Calculated properties

PBE gives zinc-blende SiGe [F-43m] a lattice constant a of 5.597 Å, a mass per unit volume of 3.815 g/cm^3, a mean nearest-neighbour (NN) spacing of 2.424 Å and an average distance between Ge and its 4 nearest neighbours of 2.424 Å.
PBE gives RhCo [R-3m] a lattice constant a of 2.644 Å, a lattice parameter c of 12.74 Å, a mass per unit volume of 10.45 g/cm^3, a mean nearest-neighbour (NN) spacing of 2.615 Å and a separation of the closest pair of atoms of 2.615 Å.
PBE predicts that a substitutional Cu impurity at the Cd site (site 2 of 2) in ZnMgCd2Te4 [I-4] (1 in 8) has a lattice constant a of 6.450 Å, a lattice parameter c of 12.84 Å, an average bond length at the dopant site (4 nearest neighbors) of 2.653 Å and a volumetric strain based on volume per atom of -2.127 %.
PBEsol predicts that ordered PbSe0.25S0.75 [Pm-3m] has a lattice constant a of 5.957 Å.
r2SCAN gives ordered W0.75Mo0.25Si2 [P2/m] a lattice constant a of 4.516 Å, a length of lattice vector b of 4.543 Å, a lattice parameter c of 7.850 Å and an interaxial angle β in the conventional cell of 90.37 °.
PBE gives Ta2YLaO8 [P2] a lattice constant a of 5.242 Å, a length of lattice vector b of 5.671 Å, a lattice parameter c of 5.427 Å, a mass per unit volume of 7.437 g/cm^3, a mean nearest-neighbour (NN) spacing of 2.005 Å and an interaxial angle β in the conventional cell of 96.59 °.
rev-vdW-DF2 gives Al substituting for Sn in α-SnSe [Pnma] (12.5% Al) a lattice constant a of 11.58 Å, a length of lattice vector b of 4.169 Å, a lattice parameter c of 4.433 Å, an average bond length at the dopant site (3 nearest neighbors) of 2.492 Å and a volumetric strain based on volume per atom of -2.195 %.
PBE+D3(BJ) predicts that TiSSe [P-3m1] has a lattice constant a of 3.380 Å, a lattice parameter c of 11.98 Å, a mass per unit volume of 4.454 g/cm^3, a mean nearest-neighbour (NN) spacing of 2.466 Å and a mean layer spacing of 5.988 Å.
PBE predicts that Bi substituting for Sn in SnSi4C5 [P3m1] (1 in 4) has a lattice constant a of 3.198 Å, a lattice parameter c of 13.32 Å, an average bond length at the dopant site (4 nearest neighbors) of 2.249 Å and a volumetric strain based on volume per atom of 1.269 %.
PBE+D3(BJ) predicts that ScSbSTe2 [Cm] has a lattice constant a of 19.67 Å, a length of lattice vector b of 3.972 Å, a lattice parameter c of 7.039 Å, a mass per unit volume of 5.532 g/cm^3, a mean nearest-neighbour (NN) spacing of 2.751 Å and an interaxial angle β in the conventional cell of 97.53 °.
PBE gives a substitutional Se impurity at the I site in wurtzite CuI (1 in 18) a lattice constant a of 4.264 Å, a lattice parameter c of 7.029 Å, an average bond length at the dopant site (4 nearest neighbors) of 2.351 Å and a volumetric strain based on volume per atom of -1.472 %.
r2SCAN predicts that alpha-BiLi has a lattice constant a of 3.344 Å, a lattice parameter c of 4.228 Å, a mass per unit volume of 7.583 g/cm^3, a mean nearest-neighbour (NN) spacing of 3.172 Å and a separation of the closest pair of atoms of 3.172 Å. Experiment gives BiLi (P4/mmm) a = 3.368, c = 4.256 Å (tetragonal) and a density of 7.43 g/cm³ (tetragonal, X-ray).
PBEsol gives NiWTi2Si4 [Pm] a lattice constant a of 4.765 Å, a length of lattice vector b of 3.548 Å, a lattice parameter c of 6.662 Å, a mass per unit volume of 6.725 g/cm^3, a mean nearest-neighbour (NN) spacing of 2.370 Å and an average distance between W and its 6 nearest neighbours of 2.527 Å.
PBE+D3(BJ) gives Sc2Sb2S3Te3 [Cm] a lattice constant a of 19.26 Å, a length of lattice vector b of 3.988 Å, a lattice parameter c of 6.899 Å, a mass per unit volume of 5.128 g/cm^3, a mean nearest-neighbour (NN) spacing of 2.688 Å and an interaxial angle β in the conventional cell of 96.89 °.
LDA predicts that Sn2MgBr6 [P-31m] has a lattice constant a of 7.020 Å, a lattice parameter c of 6.208 Å, a mass per unit volume of 4.646 g/cm^3, a mean nearest-neighbour (NN) spacing of 2.715 Å and a separation of the closest pair of atoms of 2.654 Å.
PBE gives MoP2 [Cmc2_1] a lattice constant a of 3.161 Å, a length of lattice vector b of 11.22 Å, a lattice parameter c of 5.005 Å, a mass per unit volume of 5.908 g/cm^3, a mean nearest-neighbour (NN) spacing of 2.277 Å and a separation of the closest pair of atoms of 2.173 Å. Experiment gives it a = 3.13, b = 11.12 Å (single crystal, single-crystal X-ray diffraction, on the paper's own axes).